Computed values

Formula & Space group & Method & Volume [Å³/atom] & expt. \\
\hline
B$_2$K$_2$La$_2$O$_7$ & P2$_1$/c & r2SCAN & 14 & - \\
MgRh$_4$Zn$_3$ & R$\bar{3}$m & r2SCAN & 14 & - \\
B$_6$Fe$_2$Nd$_5$ & R$\bar{3}$m & r2SCAN & 16 & volume = 16.09 Å³/atom (diffraction) \\
Ga$_3$La$_4$Ru & Pmm2 & r2SCAN & 27 & - \\